Formula & Space group & Case & measured & Method & Remark & Result \\
\hline
Fe2PtPdNi2 & P4/mmm & (110) surface, 11.1 Å film & - & HISS & doubtful: the cells may be in different spin or electronic states, so their differences needn't come from the stated change & largest spin moment on one atom 3.437 μB \\
HfZrBiSb & - & (11-20) surface slab, around 10 Å in thickness & - & GGA-PBEsol & - & work function 4.01 eV \\
Rb2CuTaSe4 & Fddd & (010) surface, 13.8 Å film & - & HISS & - & calculated band gap 2.72 eV \\
Na2Tl3Br5 & - & (100) surface slab, with a thickness of about 13 Å, orientation given in the ordered crystal's own axes & - & HSE12+SOC & - & calculated band gap 3.37 eV \\
tetragonal La2AsSe & I4_1/amd & neutral Se vacancy, supercell size: 32 atoms & - & r²SCAN & - & mean outward shift of the defect site's first shell of neighbours 0.015 Å; largest shift of a host atom 0.022 Å \\
tetragonal Rh5Zn4Si(101) slab & P4/mmm & slab thickness = 8.7 Å & - & N12 & - & density of states within about 0.2 eV of the Fermi level 0.644 states/eV per atom \\
tetragonal PtIn5(110) slab & I4/mcm & slab thickness = 7.0 Å & - & HSE & - & calculated band gap 0.00 eV \\
orthorhombic Mg2TiGeN4 & Pmn2_1 & - & - & r²SCAN & - & hole mass (harmonic mean over directions) 1.492 m_e \\
Nb2VWC3 & R3m & - & - & r²SCAN & - & density of states within about 0.2 eV of the Fermi level 0.312 states/eV per atom \\
Zr4NbC4 & - & (001) film, about 9 Å thick (on the ordered crystal's own axes), with Si for the outermost C & - & HSE & - & calculated band gap 0.00 eV \\
monoclinic CsPdBr3(010) slab & C2/m & slab thickness = 5.4 Å & - & mBEEF & - & ionization energy 6.70 eV \\
Au4Ag3Al & P4/mmm & (110) surface, 6.3 Å film & - & optB88-vdW & - & work function 4.93 eV \\
Na2InRhO4 & P2/m & Ca substituting for Na (site 1 of 2), 1 in 8 & - & GGA-PBEsol & doubtful & substitution energy -1.01 eV \\
tetragonal Sr2SnO4 & P4_2/ncm & Cd replacing Sn, 1 out of 4 & undoped Sr2SnO4 (Cmce): optical gap 4.6 eV (roughly, at an unstated temperature, by optical absorption) & HSE & doubtful: the moment doesn't fit the electron count, so bands are partly filled on this k-mesh & calculated widest gap near the Fermi level 2.648 eV; calculated gap between filled and empty levels 0.000 eV; net spin moment of the cell 1.497 μB; largest spin moment on one atom 0.294 μB \\
tetragonal Pd5HgP & P4/mmm & Zn replacing Hg, 1 out of 4 & - & r²SCAN & - & substitution energy -0.63 eV \\
monoclinic Mn4GaAl5(100) slab & C2/m & slab thickness = 11.8 Å & - & MACE-MPA-0 (machine-learned potential) & - & surface energy 1.71 J/m2 \\
rhombohedral SrMg2ScAu4 & R-3m & neutral Mg vacancy, supercell size: 32 atoms & - & HSE & - & density of states within about 0.4 eV of the Fermi level 0.437 states/eV per atom \\
zinc-blende CdTe & F-43m & Si substituting for Te, 25% Si & undoped CdTe (F-43m): band gap 1.5 eV (single crystal, 300 K, photoacoustic absorption edge) & r²SCAN & - & calculated widest gap near the Fermi level 1.265 eV; calculated gap between filled and empty levels 0.000 eV \\
monoclinic Sn4S7Te & Pm & In replacing Sn (site 2 of 4), 25% In doping & - & r2SCAN+D3(BJ) & - & lattice constant a 6.688 Å; lattice constant b 3.657 Å; lattice constant c 11.66 Å; mean distance from the doped site to its 6 nearest neighbours 2.631 Å; change in volume per atom -2.363 % \\
cubic Mn7Fe9 & Pm-3m & Mo replacing Mn (site 3 of 3), 1 out of 14 & - & r²SCAN & doubtful: the cell isn't fully relaxed & density of states within about 0.4 eV of the Fermi level 1.096 states/eV per atom; spin polarisation near the Fermi level -55.82 %; net spin moment of the cell 90.89 μB; largest spin moment on one atom 3.454 μB \\
tetragonal YRh2B2C & I4/mmm & - & - & HSE & - & density of states within about 0.2 eV of the Fermi level 0.214 states/eV per atom \\
monoclinic La3Pd2Ni7 & C2/m & Au replacing Pd, 1 out of 6 & - & HSE12 & - & density of states within about 0.4 eV of the Fermi level 0.333 states/eV per atom \\
trigonal CsMnInCl6 & P312 & - & - & HSE & - & energy of formation -1.61 eV/atom \\
monoclinic K2W2O7 & P2_1/c & - & volume 14.36 Å³/atom (diffraction) & r²SCAN & - & volume 14.6 Å³/atom \\